Simulation summary

Task: estimate the HSE06 result for orthorhombic In5N2PAs2 (space group Imm2, no. 44).
Answer: theoretical bandgap energy 0.00 eV

Task: estimate the PBEsol result for rhombohedral Sn5Al6 (space group R-3c, no. 167) (remark: without LO-TO splitting).
Answer: maximum zone-center phonon frequency (no LO-TO splitting) 309 cm⁻¹

Task: estimate the PBEsol result for trigonal Al3NbTi2 (space group P-3m1, no. 164).
Answer: stiffness matrix element C33 286.5 GPa, stiffness matrix element C44 44.58 GPa, Drude ħω_p (rms average over x, y and z) 3.449 eV, basal-plane Drude plasma energy ħω_p 3.242 eV, unscreened plasma frequency along c 3.829 eV and bulk resistivity × MFP, directional mean 15.84 10⁻¹⁶ Ω m²

Q: What does LDA give for trigonal ZnCoBa2O2Se2 (space group P3m1, no. 156) (remark: not the ground state)?
A: The largest single-site spin moment (m_max) is 2.337 Bohr magnetons.

Task: estimate the PET-OMAD-S (machine-learned potential) result for cubic Cu4HfLi (space group F-43m, no. 216).
Answer: compression modulus 120 GPa

Task: estimate the evGW@r²SCAN result for α-trisilicon tetranitride (space group P31c, no. 159).
Answer: theoretical bandgap energy 6.82 eV
In experiments on it, the optical gap is 5.6 eV (powder, diffuse reflectance edge).

Q: What does LDA give for trigonal Ge2Sn4Se5Te (space group P3m1, no. 156) ((11-20)-plane biaxial strain: -1.5%)?
A: The theoretical minimum direct energy gap is 0.280 eV.

Q: What does PET-MAD-S 1.6 (machine-learned potential) give for Sc2InAlN4 (space group R-3m)?
A: The shear modulus (VRH average) is 130.8 GPa, the E_Hill is 325.5 GPa, the stiffness matrix element C11 is 410.8 GPa, the stiffness matrix element C12 is 129.2 GPa, the stiffness matrix element C13 is 96.21 GPa and the stiffness matrix element C33 is 443.0 GPa.

Q: What does r2SCAN give for orthorhombic Zn2Pt2Rh2MoNb (space group C222, no. 21) (remark: without LO-TO splitting)?
A: The maximum zone-center phonon frequency (no LO-TO splitting) is 252 cm⁻¹.

Q: What does WC give for Zn3S2Te (space group P3m1) (-1.5% biaxial strain in the (0001) plane, other dimensions held)?
A: The theoretical bandgap energy is 0.18 eV.

Task: estimate the r2SCAN result for trigonal CdCa2O3 (space group P-3m1, no. 164) (remark: without LO-TO splitting).
Answer: maximum zone-center phonon frequency (no LO-TO splitting) 506 cm⁻¹

Q: What does r²SCAN+rVV10+SOC give for trigonal Cd5Mg3S5Te3 (space group P3m1, no. 156)?
A: The theoretical minimum direct energy gap is 0.215 eV.

Task: estimate the HSE06+D3(BJ) result for monoclinic Cd2MgCl6 (space group C2/m, no. 12).
Answer: theoretical minimum direct energy gap 5.366 eV, hole effective mass (harmonic mean over directions) 1.520 m_e, shear modulus (VRH average) 12.08 GPa, E_Hill 31.11 GPa and Hill-averaged Poisson ratio 0.288

Q: What does r2SCAN give for rhombohedral Al2Ga3As4Sb (space group R3m, no. 160)?
A: The theoretical bandgap energy is 0.23 eV.

Task: estimate the LDA result for cubic MnPt (space group Pm-3m, no. 221) (remark: not the ground state).
Answer: electronic DOS in a window of about ±0.2 eV centered on the Fermi energy 0.778 states/eV per atom, average Fermi velocity 4.736 10⁵ m/s, degree of spin polarisation around E_F -29.47 % and largest single-site spin moment (m_max) 3.585 Bohr magnetons
Experimentally, MnPt (tetragonal, P4/mmm) has an ordered moment of 4.3 μB (for Mn, 290 K).

Q: What does MS0 give for BeHgZnSe3 (space group Imm2)?
A: The volume per atom is 22.6 Å³/atom.

Task: estimate the PBEsol+DMFT result for VPt3 (space group Pm-3m) (+3% uniaxial strain along [001]).
Answer: maximum PM-phase persistent d-shell moment 1.381 Bohr magnetons, largest instantaneous d-shell moment m_inst 2.226 Bohr magnetons and QP mass enhancement 2.128

Task: estimate the MGGAC result for tetragonal Ti2Ba3O7 (space group I4/mmm, no. 139) (remark: doubtful).
Answer: hole effective mass (harmonic mean over directions) 5.236 m_e

Task: estimate the r²SCAN+rVV10 result for hexagonal ZnCdMgO3 (space group P6_3mc, no. 186).
Answer: hole effective mass (harmonic mean over directions) 0.921 m_e

Q: What does PBEsol give for h-BN-type magnesia?
A: The volume per atom is 11.1 Å³/atom.
Experiment gives MgO (Fm-3m) a volume of 9.33 Å³/atom (298 K, diffraction).

Q: What does HSE06 give for monoclinic VMg3O4 (space group P2/c, no. 13) ((100)-plane biaxial strain: -1.2%)?
A: The softest optical mode frequency at q = 0 (negative if unstable) is 222.6 cm⁻¹.

Task: estimate the r2SCAN result for Ca4As2HBr (space group R-3m).
Answer: softest optical mode frequency at q = 0 (negative if unstable) 52.19 cm⁻¹, orientationally averaged electronic relative permittivity ε_r,∞ 5.790 and n_∞ (orientational average) 2.406

Q: What does B1WC give for monoclinic GeSiO4 (space group P2/c, no. 13)?
A: The theoretical minimum direct energy gap is 5.131 eV.

Task: estimate the HSE06 result for tetragonal Ga2CuCo (space group I-4m2, no. 119).
Answer: E_f 0.00 eV per atom